PbSnSSe, nanosheet; WC (remark: doubtful: it includes the strain energy of another functional's geometry); formation energy -0.41 eV per atom
MoWTe₄ (Pmma), nanosheet, 1 layer; r²SCAN (remark: doubtful: it includes the strain energy of another functional's geometry); formation energy -0.17 eV per atom
lanthanum zirconium oxide pyrochlore; SevenNet-0+D3(BJ) (machine-learned potential); formation energy -3.56 eV per atom [experiment: formation enthalpy -3.865 eV/atom (powder, 298 K, high-temperature oxide melt drop solution calorimetry)]
SnTiPbBaO₆ (Imm2); PBE; formation energy -2.24 eV per atom
TaVO₄ (I4₁md); PBE (remark: doubtful: it includes the strain energy of another functional's geometry); formation energy -2.68 eV per atom
Zn₃SO₂ (Cmc2₁); PBEsol; formation energy -1.22 eV per atom
Zr₂BC (R3̄m); AM05; formation energy -0.71 eV per atom
BiCuTeSe (Pmc2₁); PW91 (remark: doubtful: it includes the strain energy of another functional's geometry); formation energy -0.16 eV per atom
RhSb₂Se₈ (P1̄); PBEsol; formation energy -0.16 eV per atom
Cu₅Pt (Cmmm); r²SCAN; formation energy -0.11 eV per atom
AlGa₃As₂P₂ (Cm); r2SCAN+D3(BJ)-ATM; formation energy -0.53 eV per atom
CsRbCaZnBr6 (F-43m); PBE; formation energy -1.65 eV per atom
Fe₈WMo₂Ti (P3m1); PBE (remark: doubtful: it includes the strain energy of another functional's geometry); formation energy 0.00 eV per atom
Sn₂Mo (P6₂22); r2SCAN+rVV10 (remark: doubtful: it includes the strain energy of another functional's geometry); formation energy 0.16 eV per atom
Zn₃Mg₄O₇ (R3̄m); MACE-MPA-0 (machine-learned potential); formation energy -2.23 eV per atom
Pt₂TeSe₃ (P2/m); PET-MAD-S 1.6 (machine-learned potential) (remark: doubtful: it includes the strain energy of another functional's geometry); formation energy -0.42 eV per atom